- SnIn (P4/mmm, #123), at 3 GPa: r2SCAN calculated VBM–CBM gap 0.0 eV [measured: SnIn (phase not stated) at ambient pressure: band gap 0 eV (a metal, no gap)]
- BiAlScLiO6 (R3, #146), -3% uniaxial strain along [1-100]: PET-OMat-S (machine-learned potential) V/N 11 Å³ per atom
- Al4CuAg (P3m1, #156): MS-B86bl calculated VBM–CBM gap 0.0 eV
- Ga5Sr (P6/mmm, #191): PBEsol (remark: without LO-TO splitting) highest-frequency Γ mode without LO–TO splitting 182 cm-1
- gadolinium nickelate (R-3c, #167): PBEsol shear sound speed (polycrystalline) 2.885 km s⁻¹, Debye temperature from elastic wave velocities 442.7 K
- Sn5SiP6 (Cm, #8): r2SCAN+rVV10 crystal density 4.371 g/cc, average nearest-neighbor distance ⟨d_NN⟩ 2.441 Å, a-axis lattice constant 6.663 Å, b 11.54 Å, unit-cell edge length c 8.282 Å, conventional unit-cell parameter β 105.6 degrees
- Zn4MgSe3Te2 (Cm, #8): SCAN+rVV10 (remark: doubtful: it includes the strain energy of another functional's geometry) formation enthalpy -0.7 eV per atom
- La2H2Te2SeS (Pm, #6): MACE-MPA-0 (machine-learned potential) formation enthalpy -1.1 eV per atom
- ordered CdS0.25Te0.75 (Amm2, #38): PET-OMAD-S (machine-learned potential) Tr(κ_L)/3 at 300 K 3.106 W/(m K), orientation-averaged phonon thermal conductivity at 300 K for isotopically pure material 3.144 W/(m K)
- LaCuZnGa2 (I-4m2): r2SCAN+D3(BJ)-ATM V/N 19 Å³ per atom
- HfTiWCu (Imm2): r2SCAN V/N 16 Å³ per atom
- ZnNbF6 (P312), +2.4% biaxial strain in the (0001) plane, other dimensions held: PBEsol+DMFT largest long-lived d-shell local moment in the paramagnetic state 0.930 μ_B, largest instantaneous d-electron local moment 1.325 μ_B
- AlCoNiTi (F-43m, #216): LDA formation enthalpy -0.7 eV per atom
- Al2B5N6P (R3m, #160), +1.5% biaxial strain in the (0001) plane: r2SCAN minimum optical phonon frequency ω_min at the Γ point (imaginary modes negative) 116.6 cm-1
- Zn2VNb3C2 (P3m1, #156): WC (remark: doubtful: it includes the strain energy of another functional's geometry) formation enthalpy -0.4 eV per atom
- magnesium silicon nitride (I-42d, #122), at 15 GPa: r2SCAN V/N 10 Å³ per atom
- ordered Fe5Si0.5Ge0.5 (C2/m, #12): LDA (remark: doubtful: it includes the strain energy of another functional's geometry) formation enthalpy -0.2 eV per atom
- In6NP4As (P3m1, #156), at 0.5 GPa: optPBE-vdW (remark: without LO-TO splitting) highest-frequency Γ mode without LO–TO splitting 464 cm-1
- luzonite Cu3AsS4, +3% uniaxial strain along [100]: PBEsol V/N 18 Å³ per atom [measured: unstrained Cu3AsS4 (Pmn21): volume 18.46 Å³/atom (diffraction)]
- calcium metaborate (Cccm, #66): SevenNet-0 (machine-learned potential) G_H 61.19 GPa, Hill Young's modulus E_H 153.1 GPa, Poisson's ratio (Hill) 0.251, polycrystalline longitudinal elastic wave velocity v_l 7.873 km s⁻¹, shear sound speed (polycrystalline) 4.542 km s⁻¹, Debye temperature from elastic wave velocities 695.7 K
- InZnAgHf (P4mm, #99): LDA average DOS within approximately ±0.2 eV of the Fermi level 0.428 states/eV per atom, average Fermi velocity 5.681 10⁵ m/s
- SnCa6O8 (Fm-3m, #225): LC-ωPBE calculated VBM–CBM gap 10.2 eV
- WN2 (Fd-3m): HSE06 V/N 25 Å³ per atom [measured: WN2 (R-3m): volume 13.18 Å³/atom (diffraction)]
- BaPdTe2O6 (C2/c): LDA (remark: doubtful: it includes the strain energy of another functional's geometry) formation enthalpy -1.6 eV per atom